First-principles data

When the (001) surface of tetragonal vanadium niobium oxide VNbO4 [#88] (slab thickness = 10.1 Å) is calculated with HSE06 hybrid DFT, the IP is 6.1 eV.
When the (100) surface of orthorhombic intermetallic NbPtPd4 [#65] (slab thickness = 3.9 Å) is calculated with DFT (PBEsol), the specific surface energy is 2.2 J/m^2.
When the (100) surface of tetragonal intermetallic CaNi4Sn6 [#121] (slab thickness = 10.1 Å) is calculated with r2SCAN meta-GGA, the near-Fermi-level density of states (DOS, window half-width ≈ 0.2 eV) is 0.562 states/eV per atom.
When a neutral Ir vacancy (site 3 of 3) in Mo2CrIr5 [Amm2] (32-atom cell) is calculated with HSE06 hybrid DFT, the near-Fermi-level density of states (DOS, window half-width ≈ 0.4 eV) is 0.525 states/eV per atom.
When the (100) surface of orthorhombic ordered W0.5Mo0.5C [#44] (slab thickness = 4.3 Å) is calculated with r2SCAN+rVV10, the near-Fermi-level density of states (DOS, window half-width ≈ 0.2 eV) is 0.671 states/eV per atom.
We ran r2SCAN meta-GGA on C substituting for N (site 2 of 5) in Hf3ZrTiN5 [R3m] (1 in 20) and found that its unit-cell edge length a is 3.182 Å, its c lattice constant is 38.83 Å, its mean dopant-site bond length (CN = 6) is 2.257 Å and its relative change in volume per atom is 0.362 %.
When AgSbS2 [P2/c] is calculated with DFT (PBEsol), the GH is 16.43 GPa, the Hill-averaged Young's modulus is 44.50 GPa, the Poisson's ratio (Hill) is 0.354, the polycrystalline longitudinal sound velocity is 3.523 km s⁻¹, the transverse wave speed cT in a polycrystalline solid is 1.673 km s⁻¹ and the θD^el is 203.8 K.
When V(Sn)^0 (site 4 of 5) in trigonal intermetallic Au4AgCu2Sn5 [#156] (36-atom simulation cell, with respect to the elemental phases) is calculated with MACE-MPA-0 (machine-learned potential), the ΔEf is 1.0 eV.
We ran r2SCAN meta-GGA on Zn(Al) in tetragonal barium aluminum oxide Ba3AlO5 [#140] (sublattice concentration 1/8) and found that its unit-cell edge length a is 7.219 Å, its c lattice constant is 11.71 Å, its mean dopant-site bond length (CN = 4) is 1.874 Å and its relative change in volume per atom is 0.203 %.
When monoclinic ordered Sr1.5Ca0.5GeS4 [#5] is calculated with GLLB-SC, the me* is 0.55 m_e.
We ran DFT-LDA on B substituting for Si (site 1 of 6) in PtSi3P2 [P1] (16.7% B) and found that its calculated widest DOS gap near the Fermi level EF is 0.242 eV and its calculated electronic gap between occupied and empty levels is 0.000 eV.
When V(Te)^0 in monoclinic Pt3S4Te2 [#12] (27-atom simulation cell, with respect to the elemental phases) is calculated with HSE06+D3(BJ) (remark: doubtful: it includes the strain energy of another functional's geometry), the ΔEf is 2.7 eV.
When the (11-20) surface of Na2SrO2 [P-3m1] (9.4 Å film) is calculated with DFT-LDA, the calculated band gap is 1.9 eV.
When Lu(Gd) in orthorhombic gadolinium lanthanum oxide GdLa3O [#65] (sublattice concentration 1/6) is calculated with DFT (PBEsol), the near-Fermi-level density of states (DOS, window half-width ≈ 0.4 eV) is 1.176 states/eV per atom, the spin polarization P close to the Fermi level is -3.61 %, the total spin moment ms of the cell is 7.302 μB and the largest local spin magnetic moment μ_spin is 7.402 μB.
When v(Nb)^0 in cubic intermetallic NbV4In [#216] (24-atom simulation cell, with respect to the elemental phases) is calculated with MACE-MPA-0 (machine-learned potential), the ΔEf is 3.2 eV.
When V(Cu)^0 in infinite-layer CuBaO2 (32-atom simulation cell, with respect to the elemental phases) is calculated with DFT (PBEsol), the ΔEf is 1.3 eV.
When the (001) surface of orthorhombic strontium lead fluoride SrPb2F6 [#71] (slab thickness = 6.2 Å) is calculated with rev-vdW-DF2, the electron affinity χ is 2.3 eV.
When tetragonal magnesium yttrium sulfide MgY2S3 [#139] is calculated with DFT-LDA, the near-Fermi-level density of states (DOS, window half-width ≈ 0.2 eV) is 0.276 states/eV per atom.
We ran vdW-DF-cx on the (110) surface of Y4CTe2 [C2/m] (10.9 Å film) and found that its near-Fermi-level density of states (DOS, window half-width ≈ 0.2 eV) is 0.658 states/eV per atom.
We ran r2SCAN meta-GGA on Pb(Ag) in hexagonal intermetallic Ba2SrAg6 [#191] (x_Pb = 16.7%) and found that its unit-cell edge length a is 8.489 Å, its c lattice constant is 4.293 Å, its mean dopant-site bond length (CN = 3) is 2.894 Å and its relative change in volume per atom is 4.263 %.
When a neutral C vacancy (next to 1 C) in Si2C [P2/m] (24-atom cell) is calculated with M11-L, the near-Fermi-level density of states (DOS, window half-width ≈ 0.4 eV) is 0.170 states/eV per atom.
We ran DFT (PBEsol) on monoclinic Cu2GeSe3 [#9] and found that its average volume per atom is 21 Å3/atom. Measurements on Cu2GeSe3 (Cc) find a volume of 21.48 Å³/atom (293 K, diffraction).
When Ag(Sn)^0 (site 1 of 2) in tetragonal intermetallic Pd12AgSn3 [#123] (32-atom simulation cell, with respect to the elemental phases) is calculated with r2SCAN meta-GGA, the ΔEf is 1.8 eV.
We ran DFT (PBEsol) on orthorhombic Bi2GaZr3Ta2Hf [#38] (remark: doubtful: the reference from which the result counts may be unsound) and found that its mixing enthalpy with respect to P-62m Hf3Zr3GaBi2 and P-62m Ta3Zr3GaBi2 is -1.869 meV atom⁻¹.
When a sheet of Sr2ZnO2I2 [I4/mmm] (1 layer) is calculated with rVV10, the directionally averaged hole effective mass (harmonic mean) is 0.507 m_e.
We ran HSE06 hybrid DFT on Zn6S5Se [C2] and found that its calculated smallest valence-to-conduction band gap at the same k-point is 3.067 eV.
When Sn substituting for Bi in CsKPb2Bi2 [Cm] (1 in 12) is calculated with r2SCAN+rVV10, the near-Fermi-level density of states (DOS, window half-width ≈ 0.4 eV) is 0.166 states/eV per atom.
We ran HSE06+D3(BJ) on an atomically thin sheet of monoclinic ordered In0.375Ga0.625Se0.5S0.5 [#6] (1L) (remark: doubtful) and found that its electron affinity χ is 3.8 eV.
We ran MS1 on V(Ba)^0 in rhombohedral intermetallic Ba2SrZn2Ga2 [#166] (28 atoms per supercell) and found that its near-Fermi-level density of states (DOS, window half-width ≈ 0.4 eV) is 0.803 states/eV per atom.
We ran HSE06 hybrid DFT on V(Se)^0 (next to 3 Cd and 1 Mg) in monoclinic ordered Mg0.5Cd0.5Se0.75Te0.25 [#8] (32-atom simulation cell, with respect to the elemental phases) and found that its ΔEf is 3.3 eV.
When V(Ga)^0 (site 3 of 5) in tetragonal intermetallic Ba2Ga7Sn [#115] (30 atoms per supercell) is calculated with DFT (PBEsol), the near-Fermi-level density of states (DOS, window half-width ≈ 0.4 eV) is 0.324 states/eV per atom.
We ran r2SCAN+rVV10 on orthorhombic intermetallic Rh4CuAl3 [#47] and found that its near-Fermi-level density of states (DOS, window half-width ≈ 0.4 eV) is 0.384 states/eV per atom.